Calculated properties

1. β-NiZn in Pm-3m: GGA-PBE volume per atom 12.1 Å^3/atom; vs experiment: volume 12.30 Å³/atom (diffraction)
2. monoclinic VP2O7 in #4, (100) biaxial strain, ε = +1.2%: GGA-PBE largest atomic spin magnetic moment 0.799 μB, strain energy per atom 1.957 meV per atom, direction-averaged in-plane stress σip (positive for tension) 1.944 GPa
3. hexagonal K3Bi in #194: PET-OMAD-S (machine-learned potential) G_VRH 6.23 GPa, polycrystalline Young's modulus (Hill) 15.61 GPa, elastic constant C11 21.10 GPa, elastic constant C12 8.52 GPa, elastic constant C13 3.00 GPa, elastic constant C33 23.49 GPa
4. trigonal Hf2Si3C5 in #156: GGA-PBEsol (remark: without LO-TO splitting) highest phonon wavenumber at q = 0 (without LO–TO splitting) 877 cm⁻¹
5. orthorhombic Mn2PtPd3Ni6 in #25: GGA-PBE N(E) within ~0.4 eV of EF 1.116 states/eV per atom, spin polarization near the Fermi level -33.14 %, largest atomic spin magnetic moment 3.716 μB
6. WPt2S6, two-dimensional crystal: GGA-PBEsol N(E) within ~0.2 eV of EF 0.611 states/eV per atom
7. tetragonal V2N in #136: GFN1-xTB (tight binding) lowest optical phonon frequency at Γ (imaginary shown as negative) -139.4 cm⁻¹
8. Li4CaB2O6 in Pnnm, +1.5% biaxial strain in the (100) plane: GGA-PBE cell parameter a 8.039 Å, unit cell dimension b 9.458 Å, c-axis length 3.558 Å, D_calc 2.277 g/cc, nearest-neighbor distance averaged over all atoms 1.653 Å, d_min(Ca–first shell) 2.358 Å; vs experiment: Li4CaB2O6 (Pnnm): a = 8.095 Å (powder, diffraction, on the paper's own axes)
9. trigonal TiSiO4 in #150: GGA-PBEsol formation energy from the elements -2.86 eV atom⁻¹
10. trigonal CdHgS2 in #156, (0001) biaxial strain, ε = +0.75%: GGA-PBEsol out-of-plane strain ε⊥ for the (0001) orientation -0.705 %
11. monoclinic Mo4S4SeTe3 in #6: PET-OMat-S+D3(BJ) (machine-learned potential) volume per atom 20.7 Å^3/atom
12. cubic CdTe, [111] axis strained uniaxially by -1%: GGA-PBEsol cell parameter a 6.485 Å, D_calc 5.847 g/cc, nearest-neighbor distance averaged over all atoms 2.804 Å, d_min(Te–first shell) 2.804 Å, largest Te–ligand distance in the first coordination shell 2.809 Å, ⟨ε⊥⟩ 0.298 %; vs experiment: unstrained CdTe (zinc blende, F-43m): a = 6.482 Å; unstrained CdTe (zincblende, F-43m): density 5.87 g/cm³
13. Sc2InAlN4 in P2/m, -3% biaxial strain in the (010) plane: GGA-PBE strain energy per atom 29.93 meV per atom, direction-averaged in-plane stress σip (positive for tension) -14.63 GPa
14. monoclinic Hg2ZnTe3 in #5, under uniaxial strain of +1% in the [001] direction, other dimensions fixed: GGA-PBEsol nearest-neighbor distance averaged over all atoms 2.690 Å, d_min(Hg–first shell) 2.732 Å, largest Hg–ligand distance in the first coordination shell 2.740 Å
15. orthorhombic HfZrTi2O8 in #25: GGA-PBEsol computed E_gap 2.40 eV
16. rhombohedral In2Al3N5 in #166, (0001) biaxial strain, ε = +2.4%: DFT-LDA hole eff. mass (directional harmonic avg.) 0.790 m_e